Calculated properties

formula, space group, case, method, remark, result, lab value
HgV2P4O14, P-1, -1% biaxial strain in the (010) plane, PBE, doubtful, volume 12.8 Å³/atom, unstrained HgV2P4O14 (P-1): volume = 12.29 Å³/atom (diffraction)
Ti3VSi8, Amm2, -2.4% biaxial strain in the (001) plane, PET-OMat-S (machine-learned potential), -, volume 13.6 Å³/atom, -
rutile-type O2Si, -, -, PBE, -, static dielectric constant 11.5, O2Si (phase not stated): static permittivity = 3.9
orthorhombic Al6Co2Pt, Immm, -, PBEsol, -, density 5.624 g/cm³; mean distance to the nearest neighbour 2.443 Å; lattice constant a 4.031 Å; lattice constant b 5.754 Å; lattice constant c 12.09 Å; mean distance from the Al site to its first shell of neighbours 2.694 Å, -
GaAlP2, P3m1, -, r2SCAN, -, volume 20.4 Å³/atom, -
monoclinic PtSe4Ta, P2/m, -, PET-OMAD-S (machine-learned potential), doubtful: it includes the strain energy of another functional's geometry, formation energy -0.48 eV/atom, -
hexagonal ScY, P-6m2, under biaxial strain of +2.4% in the (0001) plane, PET-MAD-S 1.6 (machine-learned potential), without LO-TO splitting, highest zone-center phonon frequency 171 cm-1, -
Ruddlesden-Popper Sr2TiO4, I4/mmm, at 10 GPa, rigid-ion Morse (force field), -, volume 12.9 Å³/atom, Sr2TiO4 (I4/mmm) at ambient pressure: volume = 13.58 Å³/atom (diffraction)
ZrSn3S8, -, "sheet, +1.2% biaxial strain in its plane", PBEsol, -, "hole mass (harmonic mean over directions) 0.366 m_e; energy relative to the unstrained cell 2.827 meV/atom; mean in-plane stress, positive in tension 0.987 N/m", -
trigonal Se, P3_121, under biaxial strain of +2% in the (0001) plane, PBE+D3(BJ), -, lattice constant a 4.138 Å; lattice constant c 5.078 Å; density 5.223 g/cm³; mean distance to the nearest neighbour 2.433 Å; shortest distance from Se to its first shell of neighbours 2.433 Å; longest distance from Se to its first shell of neighbours 2.433 Å, "unstrained Se (metallic, P3121): density = 4.79 g/cm³ (298 K); unstrained Se (metallic, hexagonal A8, P3121): a = 4.364, c = 4.959 Å (298 K)"
trigonal AlGa5N6, P31m, uniaxial [11-20] strain of -2%, LDA, -, mean electron effective mass 0.19 m_e, -
monoclinic O7ScSi2Y, C2, under biaxial strain of +1.2% in the (001) plane, r2SCAN, -, longest distance from Sc to its first shell of neighbours 2.142 Å; strain normal to the (001) plane -1.266 %, -
tetragonal Ba2HfO6Pb, P4/mmm, -, r2SCAN, doubtful, hole mass (harmonic mean over directions) 0.582 m_e, -
SnGe3TeSe3, Pm, "+2.4% biaxial strain in the (001) plane, other dimensions held", rVV10, -, hole mass (harmonic mean over directions) 0.498 m_e, -
cubic Au3Y, Pm-3m, -, LDA, -, lowest optical phonon at the zone centre (negative if imaginary) 63.56 cm⁻¹, -
zinc-blende GaP, F-43m, -, GFN1-xTB (tight binding), -, volume 22.5 Å³/atom, volume = 20.24 Å³/atom (diffraction)